Calculated properties

crystal; symmetry; system; functional; remark; result; experiment
GaAl3N2P2; Cm; (010) surface, 5.2 Å film; MS-PBEl; -; electron affinity 3.5 eV; -
titanium selenide (Ti3Se2); I4/mmm; -; r2SCAN+D3(BJ); -; energy of formation -1.1 eV per atom; -
BaZn2 intermetallic; Imma; -; r2SCAN; -; computed band gap 0.0 eV; -
La6SbTe3S2; C2/m; (010) slab, slab thickness = 6.5 Å; BEEF-vdW; -; density of states within about 0.2 eV of the Fermi level 0.831 states/eV per atom; -
Ti2Al intermetallic; P6_3/mmc; -; MEAM (force field); -; volume 17 Å³ per atom; -
ferrous oxide; Fm-3m; -; PBEsol; -; "density of states within about 0.4 eV of the Fermi level 0.772 states/eV per atom; spin polarisation near the Fermi level -81.15 %; largest spin moment on one atom 3.604 μB"; ordered moment 4.03 μB (for Fe, for the composition Fe₀.₉₉O, at 8 K, by neutron diffraction, on a powder)
yttrium silicide (Y5Si3); P6_3/mcm; beryllium replacing silicon, 1 out of 18; HSE06; -; substitution energy 2.6 eV; -
Li4ZnN2; R-3m; neutral Li-on-Zn antisite, 28-atom cell; PBEsol+D3(BJ); doubtful; "net spin moment of the cell 0.428 μB; largest spin moment on one atom 0.091 μB"; -
ordered Sr1.5Ca0.5Zn; P4mm; (110) slab, slab thickness = 5.4 Å; PBEsol; -; work function 2.7 eV; -
zirconium germanide (ZrGe3); -; (001) slab, approximately 10 Å thick, with Y on the outermost Zr sites; HSE06; -; computed band gap 0.0 eV; -
uranium copper germanide (UCu2Ge2); I4/mmm; -; LDA; -; "density of states within about 0.4 eV of the Fermi level 1.482 states/eV per atom; spin polarisation near the Fermi level 70.82 %; largest spin moment on one atom 2.091 μB"; ordered moment 1.6 μB (ThCr2Si2 type, for U)
ordered In0.125Ga0.875Sb; Cm; arsenic replacing antimony (site 8 of 8), 1 out of 24; HSE06; -; "computed widest gap near the Fermi level 0.354 eV; computed gap between filled and empty levels 0.354 eV"; -
Au8Sn intermetallic; I4/mmm; aluminum replacing tin, 1 out of 8; PBEsol; -; density of states within about 0.4 eV of the Fermi level 0.335 states/eV per atom; -
TaW intermetallic; P-1; neutral tungsten monovacancy (site 4 of 4), W-rich environment, 32 atoms per supercell; PBEsol; -; defect formation energy 4.6 eV; -
ScPd5Ag2 intermetallic; I4/mmm; (100) slab, slab thickness = 9.9 Å; HSE06; -; density of states within about 0.2 eV of the Fermi level 0.294 states/eV per atom; -
NbWS3Te; Pm; neutral sulfur monovacancy (site 2 of 3), pure-element reservoirs, 36-atom supercell; r2SCAN-L; doubtful: it includes the strain energy of another functional's geometry; defect formation energy 3.0 eV; -
sodium manganese oxide (NaMn3O6); C2/m; (010) slab, slab thickness = 4.2 Å; r2SCAN+rVV10; -; net moment 1.0 μB per atom; -
Zn6S5Se; P1; neutral zinc monovacancy (site 3 of 6), pure-element reservoirs, 36-atom supercell; PBEsol; -; defect formation energy 4.1 eV; -
cesium nickel hydride (Cs2NiH4); I4/mmm; -; PBEsol; without LO-TO splitting; top optical phonon 1840 cm⁻¹; -
barium hexafluororhodate(IV); R-3m; -; HSE06; -; largest spin moment on one atom 0.792 μB; -
MgCd4Se5; I-4; (100) surface, 19.1 Å film; HISS; -; computed smallest direct gap 1.753 eV; -
Cs2NbSeCl5; I4mm; (100) slab, slab thickness = 7.3 Å; GAM; -; ionization potential 6.3 eV; -
La4YIn5 intermetallic; P4/mmm; (110) slab, slab thickness = 10.8 Å; HSE06; -; work function 3.0 eV; -
GeBiTe3; P-1; aluminum replacing germanium, 1 out of 6; LDA; doubtful: it includes the strain energy of another functional's geometry; substitution energy -0.9 eV; -
lithium lead bromide (LiPbBr3); P2_1/m; copper replacing lead, 1 out of 6; DD-r2SCANH; doubtful; computed widest gap near the Fermi level 3.329 eV; -
MgLa4Ru intermetallic; F-43m; manganese replacing ruthenium, 1 out of 4; r2SCAN; doubtful: the moment doesn't fit the electron count, so bands are partly filled on this k-mesh; computed gap between filled and empty levels 0.000 eV; -
hafnium zirconium titanium nitride (HfZrTi4N6); Cm; -; PBEsol; -; "density of states within about 0.4 eV of the Fermi level 0.389 states/eV per atom; energy of mixing from HfTi2N3 and ZrTi2N3 in the C2/m structure 0.419 meV/atom"; -
Y3PSb2; C2/m; -; r2SCAN; -; "lattice constant a 7.346 Å; lattice constant b 4.244 Å; lattice constant c 10.54 Å; density 5.468 g/cm³; mean distance to the nearest neighbour 2.984 Å; mean distance from Sb to its 6 nearest neighbours 3.075 Å"; -
CaYIr2Ga; Imm2; (010) surface, 8.6 Å film; r2SCAN; doubtful; density of states within about 0.2 eV of the Fermi level 0.480 states/eV per atom; -
CoAg3C6N6; P-31m; neutral nitrogen-on-carbon antisite, 32 atoms/cell; LDA; -; "net spin moment of the cell 1 μB; largest spin moment on one atom 0.656 μB"; -
Ga2SeTe2; Cc; (010) slab, slab thickness = 7.0 Å; HSE06; -; surface energy 0.5 J/m²; -
cesium thallium iodide (CsTl4I5); Immm; -; PBEsol; -; mean electron mass 0.45 electron masses; -